First-principles data

Formula & Symmetry & System & experiment & Functional & Remark & Result \\
\hline
Ba$_5$SnO$_6$ & - & two-dimensional (2D) nanosheet & - & HSE06@PBE & - & calculated electronic band gap 1.36 eV \\
LaYGa$_2$O$_6$ & R32 & +2% uniaxial strain along [0001], other dimensions held & - & DFT (PBEsol) & - & calculated lowest direct bandgap 3.779 eV \\
ordered Mg$_{0.25}$Zn$_{0.75}$O & P3m1 & +1.6% biaxial strain in the (0001) plane & - & DFT (PBEsol) & - & harmonic average of the effective mass of holes over crystal directions 0.609 m_e; elastic strain energy 3.785 meV/atom; average in-plane stress (tensile positive) 3.224 GPa \\
InGa$_2$AlO$_6$ & R3 & -1.5% biaxial strain in the (0001) plane & - & WC & - & atomic volume 10.0 Å³/atom \\
InGa$_2$SbAs$_2$ & P3m1 & - & - & DFT (PBE) & - & atomic volume 27.8 Å³/atom \\
Ge2SeTe & Cm & Cm order with 39% unlike pairs & - & r2SCAN meta-GGA & doubtful & m$_e$* 0.21 m_e \\
kyanite (Al$_2$SiO$_5$) & P$\bar{1}$ & - & formation enthalpy -2594.3 kJ/mol (kyanite, 298 K) & r2SCAN meta-GGA & doubtful: it includes the strain energy of another functional's geometry & ΔE$_f$ -3.25 eV/atom \\
ScYAl$_2$As$_4$ & I4/mmm & - & - & SevenNet-0 (machine-learned potential) & - & ΔE$_f$ -0.76 eV/atom \\
BaGd$_2$Se$_4$ & Pnma & - & - & PBE+U & - & highest spin moment of any atom 6.870 μB \\
ordered Ni$_2$Ge$_{0.5}$Si$_{0.5}$ & P$\bar{6}$m2 & - & - & r²SCAN+rVV10 & - & atomic volume 11.0 Å³/atom \\
antifluorite K$_2$Te & - & at 3 GPa & K2Te (Fm-3m) at ambient pressure: volume 45.15 Å³/atom (diffraction) & r2SCAN meta-GGA & - & atomic volume 39.3 Å³/atom \\
Mg₁₀AlBi & C2 & - & - & DFT (PBE) & doubtful: the k-mesh, or the interpolation on it, may be too coarse & a-axis lattice constant 10.85 Å; c-axis length 9.660 Å; angle between the a and c axes of the conventional cell 106.5 degrees \\